DFT results

crystal	space group	system	theory	remark	result	experiment
triclinic WCuO₄	-	Re-for-Cu substitution (Re_{Cu}), sublattice concentration 1/4	HSE06	not the ground state; doubtful: differences from other cells or methods may come from unequal k-meshes, smearings or other settings	largest spin moment on one atom 1.679 μB	-
(001)-oriented IrK₂O₄ surface	C2/m	17.4 Å slab	HSE06	-	largest spin moment on one atom 0.435 μB	-
TiEuO₃Cl	-	(100) slab, ca. 9 Å thick, outermost oxygen exchanged for sulfur	HSE12	-	largest spin moment on one atom 5.988 μB	-
GaKPo₂	I4/mcm	Ge-for-Ga substitution (Ge_{Ga}), sublattice concentration 1/8	revPBE0	-	largest spin moment on one atom 0.077 μB	-
MgCuP₂O₇	C2/c	-	PBEsol	-	largest spin moment on one atom 0.653 μB	-
CrNaRb₂F₆	Fm-3m	-	HLE16	-	largest spin moment on one atom 3.151 μB	-
(100)-oriented Fe₅O₈ surface	C2/m	4.8 Å slab	HSE12s	-	largest spin moment on one atom 3.757 μB	-
MnNiF6	R-3	(11-20) surface, 9.9 Å film	HSE06	-	largest spin moment on one atom 2.860 μB	-
Fr2Ni3S4	Fmmm	(110) surface, 7.6 Å film	r2SCAN	-	largest spin moment on one atom 0.674 μB	-
(001)-oriented Nb₂FeO₆ surface	C2/m	6.0 Å slab	HISS	-	largest spin moment on one atom 3.542 μB	-
CaNi8	I4/mmm	-	HSE03	-	largest spin moment on one atom 0.810 μB	-
CuLi₆B₄O₁₀	P1	-	PBEsol+U	-	largest spin moment on one atom 0.656 μB	-
NiC₄N₆	P4₂/mnm	-	PBEsol+SOC	-	largest spin moment on one atom 1.541 μB; largest orbital moment on one atom, in size 0.135 μB	NiC4N6 (Pnnm): ordered moment 2.21 μB (for Ni, neutron powder diffraction)
V₃PO₇	-	(11-20) slab, ~8 Å thick, indexed on the ordered crystal's axes, outermost V replaced by Mn	HISS	-	largest spin moment on one atom 4.264 μB	-
Pt₃V₂Se₅Te₅	Cm	free-standing 2D crystal, number of layers: 1	HISS	-	largest spin moment on one atom 1.510 μB	-
wolframite-type WNiO₄	-	-	r2SCAN+rVV10	not the ground state	largest spin moment on one atom 1.689 μB	ordered moment 2.25 μB (single crystal, for Ni, single-crystal neutron diffraction)